Computed values

HfO4S4Sn3 [Cmmm, No. 65] was studied in GGA-PBEsol (remark: doubtful: it includes the strain energy of another functional's geometry), where its ΔEf equals -1.12 eV per atom.
C2SiTi [P63mc, No. 186] was studied in GGA-PBE (remark: without LO-TO splitting), where its highest Γ-point phonon frequency equals 783 cm^-1.
B31 NiSi ((100) biaxial strain, ε = -1%) was studied in GGA-PBE, where its electronic DOS in a window of about ±0.2 eV centered on the Fermi energy equals 0.287 states/eV per atom, its energy relative to the unstrained structure equals 2.252 meV per atom and its average of the two in-plane principal stresses (tension taken as positive) equals -2.927 GPa.
Au3InSb [P2/m, No. 10] was studied in DFT-LDA, where its volume equals 21.2 Å³ per atom.
C3O8Ti [C2, No. 5] was studied in mBJ (remark: doubtful), where its reciprocal of the direction-averaged inverse hole effective mass equals 5.990 m_e.
Al2Nb3Ta3 [Pmm2, No. 25] was studied in rSCAN, where its electronic DOS in a window of about ±0.2 eV centered on the Fermi energy equals 1.294 states/eV per atom.
rhombohedral graphite (C) [R-3m, No. 166] (R-3m configuration 2 prior to optimization) was studied in rev-vdW-DF2, where its total energy with respect to the P63/mmc structure equals 0.21 meV per atom.
Within PBE0, AsIn2Sb [P-4m2, No. 115] (P-4m2 ordered phase, 67% dissimilar pairs) is found to have a theoretical bandgap energy of 0.00 eV. Experiment gives InAs0.50Sb0.50 (alloy, zinc blende, F-43m) a band gap of 0.11 eV (film, 5 K, magneto-infrared transmission).
AlGaN4Y2 [R3m, No. 160] (keeping the Y2ScGaN4 lattice) was studied in HSE, where its theoretical bandgap energy equals 1.69 eV.
AgCuS [P4/nmm, No. 129] (P = 12 GPa) was studied in GGA-PBEsol, where its (V − V0)/V0 equals -8.888 %.
Within r²SCAN, alpha-Ga2O3 [R-3c] (+2% uniaxial strain along [0001]) is found to have a theoretical lowest direct bandgap of 3.489 eV. In experiments on unstrained Ga2O3 (corundum, R-3c), the smallest direct gap is 5.32 eV.
O4SiTi [P2, No. 3] (uniaxial strain ε = -1.6% along [010]) was studied in SevenNet-l3i5+D3(BJ) (machine-learned potential), where its volume equals 15.1 Å³ per atom.
Ge4Ni3Pd [Pm, No. 6] was studied in GGA-PBE, where its ΔEf equals -0.33 eV per atom.
C2FeLiO6 [R32, No. 155] (uniaxial strain ε = +1.5% along [0001]) was studied in GGA-PBE, where its avg. transverse strain εT equals -0.124 %.
Within GGA-PBE, BiCu6In [Pmm2, No. 25] is found to have a volume of 15.6 Å³ per atom.
GaIn3P4 [Pmm2, No. 25] ((001) biaxial strain, ε = -1.5%) was studied in GGA-PBEsol, where its volume equals 23.6 Å³ per atom.